Computed values

[rev-vdW-DF2] WSSe (P3m1, trigonal): calculated band gap = 0.4 eV [lab value: WSSe (P3m1): optical gap = 1.89 eV (film, 1 layer, 4 K, reflectance contrast and photoluminescence)]
[DFT (LDA)] Cd3MnTe4 (Pmm2), +4.5% biaxial strain in the (001) plane: net magnetic moment = 0.0 μB per atom
[DFT-HSE06] high tridymite (SiO2), under uniaxial strain of -3% in the [1-100] direction: calculated smallest direct gap = 7.068 eV [lab value: unstrained SiO2 (P42/mnm): optical gap = 8.75 eV (single crystal, 290 K, optical absorption threshold)]
[DFT-r2SCAN] LiFeAl10O17 (R3m, rhombohedral): largest spin moment on one atom = 4.090 μB
[DFT-PBEsol] Ti2CN (P4/mmm, tetragonal), under uniaxial strain of -0.8% in the [100] direction (remark: without LO-TO splitting): highest zone-center phonon frequency = 612 cm⁻¹
[PET-MAD-S 1.6 (machine-learned potential)] SnSi9 (R3m, rhombohedral): volume = 21 Å³ per atom
[DFT-HSE06] SrCaTiSnO6 (Pmmm, orthorhombic): calculated smallest direct gap = 4.612 eV
[DFT-PBE] WMoN (R3m, rhombohedral), P = 3 GPa: density of states within about 0.2 eV of the Fermi level = 0.544 states/eV per atom, mean Fermi velocity = 4.037 10⁵ m/s
[revPBE] δ-NbN: mean Fermi velocity = 8.572 10⁵ m/s
[vdW-DF-cx] beta-GaSe (P63/mmc), +0.8% biaxial strain in the (0001) plane: energy relative to the unstrained cell = 1.220 meV/atom, mean in-plane stress, positive in tension = 0.949 GPa
[DFT-PBEsol] HfSn3O8 (Pmmm, orthorhombic), +1.5% equibiaxial strain in (010): lattice constant a = 3.253 Å, lattice constant b = 6.721 Å, lattice constant c = 6.892 Å, density = 7.303 g/cm³, mean distance to the nearest neighbour = 2.081 Å, shortest distance from Sn to its first shell of neighbours = 2.063 Å
[SevenNet-0 (machine-learned potential)] SnWO5 (Pm, monoclinic), -1.5% equibiaxial strain in (001): volume = 14 Å³ per atom